Simulation summary

We ran r2SCAN on TiMoPt2 (P2_1/m, monoclinic) and found that its calculated band gap is 0.00 eV.

When In3As4F9 (R-3m) (start: HSE06) is calculated with GW (G0W0@HSE06), the calculated band gap is 2.34 eV.

We ran r2SCAN on Pd13As2 (P-1, triclinic) and found that its calculated band gap is 0.00 eV.

When MgBe2As2 (P-3m1) is calculated with HSE06, the calculated band gap is 0.96 eV.

We ran r2SCAN on ZnRh2O5 (Pnma, orthorhombic) and found that its calculated band gap is 0.00 eV.

When Y4Co3MnO14 (R-3m, rhombohedral) is calculated with r2SCANh, the calculated band gap is 1.97 eV.

We ran r2SCAN on Y2(CN2)3 (C2/m, monoclinic) and found that its calculated band gap is 2.78 eV.

We ran r2SCAN+rVV10 on Zr2(PO2F2)2(PO3F)(PO4)F (P2_1/m, monoclinic) and found that its calculated band gap is 5.16 eV.

When YVSi (Pnma) is calculated with r2SCAN, the calculated band gap is 0.27 eV.

We ran HSE06 on K8MnGa4Al3O16(OH)4 (P1, triclinic) and found that its calculated band gap is 1.86 eV.

We ran HSE06 on NiCrVO5 (C2/c, monoclinic) and found that its calculated band gap is 2.77 eV.

We ran r2SCAN on TiTaCr (Imma, orthorhombic) and found that its calculated band gap is 0.00 eV.

When Cs2ZnSn (I4_1/amd, tetragonal) is calculated with HSE06, the calculated band gap is 0.33 eV.

When K8Pb2O7(O2) (P1, triclinic) is calculated with HSE06, the calculated band gap is 2.66 eV.

We ran GW (G0W0@HSE06) on wurtzite ZnTe (P63mc) and found that its calculated band gap is 2.81 eV. When ZnTe (P63mc) is measured, the band gap is 2.3 eV (nanostructure, micro-photoluminescence of single nanowires at room temperature).

When ScTaO3S (P2/c) is calculated with r2SCAN+rVV10, the calculated band gap is 2.52 eV.